crystal, space group, system, expt., functional, remark, result
C2 Ta2 Ti1, "Immm, #71", -, -, r2SCAN, -, D(E) averaged from about 0.2 eV below to about 0.2 eV above EF 0.431 states/eV per atom
O8 Si3 Sn1, "P2/m, #10", -, -, PBEsol, -, lowest ω_opt(Γ) (< 0 if imaginary) 171.6 1/cm; average lattice thermal conductivity at 300 K 29.03 W m-1 K-1; direction-averaged lattice contribution to the thermal conductivity at 300 K with every element isotopically pure 29.86 W m-1 K-1
LT-zirconium(IV) molybdate, -, uniaxial strain ε = +2% along [001], unstrained ZrMo2O8 (Pmn21): volume = 17.87 Å³/atom (diffraction), r2SCAN+SOC, -, cell volume per atom 18 Å^3/atom
Ag2 Ni3 Y1, "P6/mmm, #191", -, -, SevenNet-l3i5 (machine-learned potential), -, G_VRH 47.74 GPa; VRH-averaged elastic modulus E 127.1 GPa; elastic modulus C11 208.4 GPa; elastic modulus C12 101.5 GPa; elastic modulus C13 77.43 GPa; elastic modulus C33 199.2 GPa
Sc2Ni2Ge, Immm, +1% biaxial strain in the (010) plane, -, HSE06, -, D(E) averaged from about 0.2 eV below to about 0.2 eV above EF 0.434 states/eV per atom; strain energy 2.172 meV/atom; average in-plane stress (σxx + σyy)/2 (tensile > 0) 2.241 GPa
Ca1 Ga3, "Pm-3m, #221", -, -, PBEsol+D3(BJ), -, D(E) averaged from about 0.2 eV below to about 0.2 eV above EF 0.339 states/eV per atom; average Fermi velocity 9.988 10⁵ m/s
Ag1 Cu1 Pt1, "P3m1, #156", -, -, LDA, -, heat of formation 0.0 eV atom⁻¹
Pb3 S2 Se3 Sn2, "R3m, #160", (11-20) plane strained biaxially by -1.5%, -, r2SCAN, -, cell volume per atom 27 Å^3/atom
silicon(IV) oxide, "C2221, #20", -, "a = 5.034, b = 8.755, c = 8.212 Å (diffraction, on the paper's own axes), density = 2.26 g/cm³ (α-tridymite, natural mineral)", r2SCAN, -, lattice parameter along the a axis 4.942 Å; cell length b 8.844 Å; c 8.207 Å; calculated density 2.225 g/cc; mean nearest-neighbour (NN) spacing 1.607 Å; shortest O nearest-neighbour distance 1.602 Å
chalcopyrite CGSe, -, under 2 GPa, "CuGaSe2 (chalcopyrite, I-42d) at ambient pressure: band gap = 1.68 eV", r2SCAN, -, computed Eg 0.7 eV
VCo3Se4, P-43m, -, -, r2SCAN, -, heat of formation -0.3 eV atom⁻¹
Cd3 Mg2 S5, "Imm2, #44", -, -, M08-SO, -, computed Eg 4.3 eV
Au1 Ga1 Li1 Y1, "F-43m, #216", -, -, WC, -, D(E) averaged from about 0.2 eV below to about 0.2 eV above EF 0.510 states/eV per atom
C1 N3 Ru1 Ti3, "R3m, #160", -, -, PBEsol, without LO-TO splitting, maximum zone-center phonon frequency (no LO-TO splitting) 705 1/cm
Ba1 Cs1 N3 O6, "R3, #146", constrained to the CsCaN3O6 lattice, -, r2SCAN, -, mean nearest-neighbour (NN) spacing 1.549 Å; ⟨d⟩ from the Ba site to its 9 NNs 2.703 Å
C2 N2 Se2 Sr1, "C2/c, #15", -, -, LMBJ, -, "computed direct gap Eg,dir 4.374 eV"
As1 Ga1 In4 Sb4, "Imm2, #44", -, -, PET-OMat-S (machine-learned potential), -, cell volume per atom 34 Å^3/atom
Ir2 Nb3 Zr3, "R32, #155", -, -, HSEsol+SOC, -, D(E) averaged from about 0.2 eV below to about 0.2 eV above EF 0.579 states/eV per atom
Be4IrAl, F-43m, -, -, PET-OMAD-S (machine-learned potential), -, longitudinal wave velocity of the polycrystalline aggregate 6.930 km s⁻¹; isotropic aggregate VS 4.402 km s⁻¹; ΘD (elastic) 682.0 K
Ag3 Te4 Ti1, "P-43m, #215", -, -, MACE-MPA-0 (machine-learned potential), -, cell volume per atom 35 Å^3/atom
Ag2 Bi2 S3 Se1, "C2, #5", constrained to the Ag2Tl2S3Se lattice, -, r2SCAN, without LO-TO splitting, maximum zone-center phonon frequency (no LO-TO splitting) 311 1/cm
BeHg2Se2Te, Imm2, -, -, r2SCAN, -, me* 0.06 m₀
Ba1 La1 Na1 O6 W1, "F-43m, #216", -, -, DD-PBE0, -, "computed direct gap Eg,dir 4.371 eV"
Ba2 O8 Sr1 V2, "R-3m, #166", -, -, PBEsol, -, orientationally averaged effective hole mass (harmonic average) 2.468 m₀; G_VRH 32.86 GPa; VRH-averaged elastic modulus E 86.97 GPa; elastic modulus C11 112.0 GPa; elastic modulus C12 53.61 GPa
3R-WS2, R3m, +1.2% uniaxial strain along [1-100], -, SCAN+rVV10, -, strain energy 1.402 meV/atom; applied uniaxial stress (σ > 0 for tension) 2.825 GPa
Cd2 S3 Te1 Zn2, "Cm, #8", -, -, r2SCAN, -, calculated density 4.918 g/cc; mean nearest-neighbour (NN) spacing 2.431 Å; lattice parameter along the a axis 13.74 Å; cell length b 4.072 Å; c 7.113 Å; conventional-cell β 100.6 degrees
Hf1 S4 Zr1, "P2/m, #10", (001) plane strained biaxially by -2.4%, -, PBEsol on HSE06 bands + spin-orbit coupling, doubtful, "directionally averaged electron mobility at 300 K 44.97 cm² V⁻¹ s⁻¹; directionally averaged electron mobility in the plane of the applied strain at T = 300 K 53.50 cm² V⁻¹ s⁻¹; μe,⊥(300 K) along the strain-plane normal 27.91 cm² V⁻¹ s⁻¹; one-third of the trace of the hole mobility tensor at 300 K 36.03 cm² V⁻¹ s⁻¹; mean mobility of holes parallel to the strained plane at 300 K 45.58 cm² V⁻¹ s⁻¹; μh,⊥ (⊥ to strained plane, T = 300 K) 16.93 cm² V⁻¹ s⁻¹"
Be1 Mg1 S4 Zn2, "R3m, #160", -, -, PBEsol, -, orientationally averaged effective hole mass (harmonic average) 0.522 m₀; G_VRH 30.34 GPa; VRH-averaged elastic modulus E 80.25 GPa; elastic modulus C11 121.0 GPa; elastic modulus C12 52.67 GPa
B2Cl3I3, Pm, at 4.5 GPa, -, HSE06+D3, -, lowest ω_opt(Γ) (< 0 if imaginary) 40.97 1/cm
Pb3 S2 Se1, "I4/mmm, #139", under 1 GPa, -, HSE06, -, lattice parameter along the a axis 4.246 Å; c 18.00 Å; calculated density 7.827 g/cc; mean nearest-neighbour (NN) spacing 2.960 Å; shortest Se nearest-neighbour distance 3.003 Å; maximum distance from Se to its first-shell neighbors 3.057 Å
Al1 As1 O6 Sr2, "Fm-3m, #225", "under uniaxial strain of +2% in the [111] direction, other dimensions fixed", -, TASK, -, computed Eg 2.8 eV
C1 Ta2 Zr1, "Cmmm, #65", (001) plane strained biaxially by +2%, -, PBEsol, without LO-TO splitting, maximum zone-center phonon frequency (no LO-TO splitting) 745 1/cm